Simulation summary

an optimally tuned hybrid (PBE-based, with a spin-orbit correction) run on AgLi2Sb (space group F-43m, #216) finished: calculated direct–fundamental bandgap difference (optimally tuned hybrid functional) = 0.00 eV
DFT-PBE run on Fe2O3 (space group Cc, #9) finished: crystal density = 3.52 g cm⁻³, energy above the convex hull of competing phases = 29 meV per atom, cohesive energy = 5.09 eV atom⁻¹ [expt.: Fe2O3 (maghemite): density = 5 g/cm³ (approximate, natural mineral); Fe2O3 (rhombohedral, R-3c): cohesive energy = 4.97 eV per atom (atomization enthalpy at 298 K, thermochemical cycle)]
DFT-HSE06 run on SrCO3 (space group R3m) finished: calculated smallest direct gap = 6.46 eV
rev-vdW-DF2 run on CuBr-IV finished: calculated Eg = 0.84 eV [expt.: CuBr (F-43m): band gap = 2.94 eV (298 K)]
r²SCAN+rVV10 run on ZrGeTe (space group P4/nmm, #129) finished: crystal density = 7.13 g cm⁻³, energy above the convex hull of competing phases = -57 meV per atom, DOS(EF) = 0.14 per eV per atom [expt.: density = 7.66 g/cm³ (tetragonal, X-ray density)]
DFT-PBE run on BiGdBa2O6 (space group R-3, #148) finished: mean atomic volume = 16.6 Å³/atom
DFT-HSE06 run on Sm2O2Se (space group P-3m1, #164) (remark: 4f levels left out) finished: calculated smallest direct gap = 3.53 eV
DFT-PBE run on wurtzite-stannite CdLi2GeS4 finished: mean atomic volume = 21.8 Å³/atom [expt.: volume = 21.10 Å³/atom (296 K, diffraction)]
DFT-r2SCAN run on Rh2CoMg (space group Fm-3m, #225) finished: site magnetic moment (max.) = 2.44 Bohr magnetons, μ0M = 0.81 T, magnitude of the spin polarisation P at the Fermi energy = 81 %, E(lowest non-FM order) − E(FM) = 179 meV per magnetic atom
DFT-PBE run on WP (space group P-6m2, #187) finished: crystal density = 12.18 g cm⁻³, energy above the convex hull of competing phases = -91 meV per atom, cohesive energy = 6.35 eV atom⁻¹, DOS(EF) = 0.39 per eV per atom [expt.: WP (MnP type, Pnma): density = 12.06 g/cm³ (direct density measurement)]
DFT-PBE run on Zr3PrF15 (space group R3m, #160) finished: crystal density = 4.14 g cm⁻³, energy above the convex hull of competing phases = 4 meV per atom
DFT-HSE06 run on BiBaO2Br (space group C2/m, #12) finished: calculated Eg = 4.45 eV
DFT-HSE06 run on Zn2AgSr2P3 (space group P63mc, #186) finished: calculated Eg = 0.00 eV
PBEsol+DMFT at 600 K with a fixed double counting, paramagnetic run on NbNiN2 (space group C2/m, #12), double counting: fixed, kelvin: 600 finished: Eg (DMFT, paramagnetic) = 0.0 eV, m*/m_DFT from DMFT = 4.1, DMFT Sommerfeld coefficient Cel/T per formula unit = 79.6 mJ/(mol K²), maximum persistent local moment μ_loc (one Cartesian component, paramagnetic DMFT) = 0.8 Bohr magnetons, largest instantaneous local magnetic moment along one axis from DMFT = 1.51 Bohr magnetons
G0W0 from r²SCAN, before the exciton run on spodiosite-type Ca2AsO4Cl finished: calculated G0W0 band gap without excitonic effects = 7.46 eV
r²SCAN+rVV10 run on K4TiMn2As4 (space group P-42c) finished: magnetic moment per atom = 0.00 μ_B/atom
PBEsol+DMFT at 600 K run on Mn4B6O13 (space group I-43m, #217), double counting: following, kelvin: 600 finished: magnetic-ion character at the poorer band edge in DMFT, set to 0 if gapless or if a wide band determines the gap = 0.0 %
r²SCAN+rVV10 run on Rb2AgBiCl6 (space group I4/m) finished: formation enthalpy = -1.60 eV atom⁻¹
r²SCAN+rVV10 run on NaCaUCl6 (space group P3) finished: calculated smallest direct gap = 1.58 eV
DFT-r2SCAN run on Ca2CrWO6 (space group P21/c) finished: site magnetic moment (max.) = 2.19 Bohr magnetons, μ0M = 0.21 T, magnitude of the spin polarisation P at the Fermi energy = 100 %, E(lowest non-FM order) − E(FM) = 72 meV per magnetic atom
DFT-r2SCAN run on CuAgS (space group P21/m, #11) finished: magnetic moment per atom = 0.00 μ_B/atom
DFT-r2SCAN run on Al3FeO6 (space group Cm, #8) finished: crystal density = 3.92 g cm⁻³, cohesive energy = 6.05 eV atom⁻¹
DFT-r2SCAN run on LuMn4Ge2 (space group P42/mnm) finished: mean atomic volume = 16.5 Å³/atom
DFT-HSE06 run on Mg2BaP2 (space group P-3m1, #164) finished: calculated Eg = 1.79 eV